hexagonal PbFCl (space group P6_3/mmc, #194), uniaxial strain ∥ [0001]: -0.5%
functional: PET-MAD-S 1.6 (machine-learned potential)
strain energy Es: 0.057 meV atom⁻¹
applied uniaxial stress (σ > 0 for tension): -0.175 GPa

hexagonal NbPI (space group P-6m2, #187), pressurized to 0.5 GPa
functional: rev-vdW-DF2
ΔV/V: -1.487 %

rhombohedral SiGe (space group R3m, #160)
functional: DFT (PBE)
formation enthalpy: 0.02 eV/atom

tetragonal SnGeC14 (space group P-4m2, #115), under biaxial strain of -1% in the (001) plane
functional: DFT (r2SCAN)
cell volume per atom: 7.5 Å^3/atom

HfMo3N4 (space group P-3m1)
functional: DFT (PBEsol)
cell volume per atom: 10.2 Å^3/atom

monoclinic zirconium platinum silicide ZrPt3Si4 (space group Pm, #6), under biaxial strain of -3% in the (001) plane
functional: WC
average DOS within approximately ±0.2 eV of the Fermi level: 0.516 states/eV per atom

chalcopyrite CuInSe2 (space group I-42d)
functional: PET-OMAD-S (machine-learned potential)
cell volume per atom: 24.1 Å^3/atom
expt.: volume 24.26 Å³/atom (diffraction)

shandite Co3Sn2S2
functional: DFT (PBEsol)
max. atomic spin moment ms: 0.317 Bohr magnetons
expt.: ordered moment 0.28 μB (rhombohedral shandite, single crystal, for Co, 8 K, elastic neutron scattering)

tetragonal intermetallic AgIn2Sn2 (space group I4/mmm, #139)
functional: PET-OMAD-S (machine-learned potential)
cell volume per atom: 23.8 Å^3/atom

orthorhombic intermetallic TiWAl4 (space group Amm2, #38), uniaxial strain ∥ [001]: +1%
functional: DFT (PBEsol)
cell volume per atom: 15.2 Å^3/atom

Mo2S3Se, 2D sheet
functional: DFT (PBE)
average electron effective mass: 0.49 m₀

6H-SiC (space group P6_3mc, #186), under biaxial strain of -1.6% in the (0001) plane
functional: DFT (PBEsol)
computed band gap: 1.82 eV
expt.: unstrained SiC (6H, P63mc): band gap 3.0 eV (indirect)

tetragonal cadmium iron oxide CdFe2O4 (space group I4_1/amd, #141), under biaxial strain of +2% in the (001) plane
functional: PBEsol+U
magnetic moment: 0.00 μB/atom

orthorhombic intermetallic YNbCoAu (space group Amm2, #38), pressurized to 12 GPa
functional: DFT (PBEsol)
cell volume per atom: 16.9 Å^3/atom

rhombohedral hafnium titanium nitride HfTi3N4 (space group R-3m, #166), uniaxial strain ∥ [0001]: +2%
functional: DFT (PBEsol)
cell volume per atom: 9.9 Å^3/atom

trigonal rhenium niobium telluride ReNbTe4 (space group P3m1, #156)
functional: RPBE
magnetic moment: 0.16 μB/atom

rhombohedral zinc chloride ZnCl2 (space group R-3m, #166), pressurized to 1.5 GPa
functional: PET-MAD-S 1.6+D3(BJ) (machine-learned potential)
cell volume per atom: 20.0 Å^3/atom
expt.: ZnCl2 (P21/c) at ambient pressure: volume 25.10 Å³/atom (diffraction)

anti-NiAs-type NbN
functional: DFT (PBE)
cell volume per atom: 10.7 Å^3/atom
expt.: volume 10.55 Å³/atom (diffraction)

GeSi4 (space group R3m), +2% biaxial strain in the (10-10) plane
functional: DFT (PBEsol)
strain energy Es: 9.522 meV atom⁻¹
direction-averaged in-plane stress σip (positive for tension): 3.671 GPa

orthorhombic thallium tantalum sulfide TlTaS3 (space group Pnma, #62)
functional: LAK
remark: doubtful: it includes the strain energy of another functional's geometry
formation enthalpy: -1.03 eV/atom

monoclinic SnSi2GeO8 (space group C2, #5), uniaxial strain ∥ [010]: +2.4%
functional: PET-OMat-S (machine-learned potential)
lowest ω_opt(Γ) (< 0 if imaginary): 72.11 cm^-1

Co2Ni2Cu (space group R-3m), +3% biaxial strain in the (0001) plane, other dimensions held
functional: DFT (PBEsol)
average DOS within approximately ±0.2 eV of the Fermi level: 1.188 states/eV per atom
spin polarisation near the Fermi level: -71.77 %
max. atomic spin moment ms: 1.701 Bohr magnetons
strain energy Es: 29.35 meV atom⁻¹
direction-averaged in-plane stress σip (positive for tension): 13.57 GPa

AgCuPdSn (space group Pm)
functional: WC
remark: doubtful: it includes the strain energy of another functional's geometry
formation enthalpy: -0.19 eV/atom

tetragonal Li4CaSe2I2 (space group P4/mmm, #123), lattice parameters set to Li4SrSe2I2 values
functional: GW (G0W0@PBE)
computed minimum direct band gap: 4.627 eV